Calculated properties

Ga2PN [Pmc21] by HSE06 -> theoretical smallest direct gap 1.047 eV, Voigt–Reuss–Hill shear modulus 74.68 GPa, E_VRH 187.2 GPa, isotropic Poisson ratio (VRH) 0.253, Vickers hardness (empirical model) 11.28 GPa, polycrystalline P-wave velocity 6.749 km/s
Ca3SnF2 [Cmcm], at 1.5 GPa by SG4 (remark: doubtful) -> effective mass of electrons 0.44 m_0
Sc2ZnAl [P4/mmm] by GAM (remark: without LO-TO splitting) -> highest optical phonon frequency at Γ 317 1/cm
NiCoHfSi3 [R3m], under biaxial strain of +0.5% in the (0001) plane by HSE06 -> average DOS within approximately ±0.2 eV of the Fermi level 0.236 states/eV per atom
Ti2CoNiSi2 [R3m] by vdW-DF-cx -> average DOS within approximately ±0.2 eV of the Fermi level 0.684 states/eV per atom
InCoSc2 [P4/mmm] by HISS -> theoretical E_gap 0.00 eV
Au2NaK3As2 [Pm], P = 4 GPa by HSE06 -> theoretical E_gap 1.38 eV
Mg3Cd3S2Se4 [P3m1] by LDA -> theoretical smallest direct gap 1.214 eV
Y4RuNi3 [I4/mmm], I4/mmm order with 50% unlike pairs by PBEsol -> V/N 18.6 Å3/atom
Ga2Fe [Fddd] by PET-OMat-S (machine-learned potential) (remark: without LO-TO splitting) -> highest optical phonon frequency at Γ 282 1/cm
HfGd3O [P-4m2] by PBEsol+U -> net magnetization 0.00 μB per atom
Pt5Ge [Cmmm] by optPBE-vdW -> average DOS within approximately ±0.2 eV of the Fermi level 0.894 states/eV per atom
IrAsF6 [R-3] by r²SCAN -> elastic stiffness constant C13 37.53 GPa, elastic stiffness constant C33 76.93 GPa, elastic stiffness constant C44 43.33 GPa, isotropic Poisson ratio (VRH) 0.256, polycrystalline P-wave velocity 3.389 km/s, polycrystalline transverse sound velocity 1.940 km/s
InAu2Zr3 [P4/mmm], uniaxially strained by +1% along [001] by LDA -> average DOS within approximately ±0.2 eV of the Fermi level 0.825 states/eV per atom, σ (uniaxial, tension positive) 0.638 GPa
NiCo3Si8 [Cmmm] by LAK -> theoretical E_gap 0.00 eV
WO3 [P4/nmm] by HSE06 -> V/N 13.9 Å3/atom [experiment: volume 13.83 Å³/atom (diffraction)]
Co2Fe3 [P-3m1], under biaxial strain of -3% in the (0001) plane by PBEsol -> theoretical E_gap 0.00 eV
GaNi2Ti [P4/mmm], under biaxial strain of -1.6% in the (001) plane by LAK -> average DOS within approximately ±0.2 eV of the Fermi level 0.718 states/eV per atom, average Fermi velocity 3.288 10⁵ m/s
Al3Co4Ti [I4/mmm], P = 3 GPa by r²SCAN -> dilatation ΔV/V -1.541 %
Sn2Co4Ru3 [P-3m1] by OFR2 (remark: not the ground state) -> average DOS within approximately ±0.2 eV of the Fermi level 1.172 states/eV per atom, electron spin polarization in an energy window around E_F -18.66 %, maximum site-projected spin moment 1.536 μ_B
CuTa6P2 [P-62m] by HSE06 -> theoretical E_gap 0.00 eV
CuRbGeF6 [P312] by PBEsol -> crystal density 3.677 g/cm³, mean NN distance 1.976 Å, unit-cell parameter a 5.498 Å, lattice constant c 5.791 Å, mean Cu-site bond distance (CN = 6) 2.225 Å
Sc3YO6 [R-3] by rSCAN -> enthalpy of formation -3.80 eV/atom
C10H10FeN4O10 [P-1], P = 3 GPa by rev-vdW-DF2+SOC -> net magnetization 0.11 μB per atom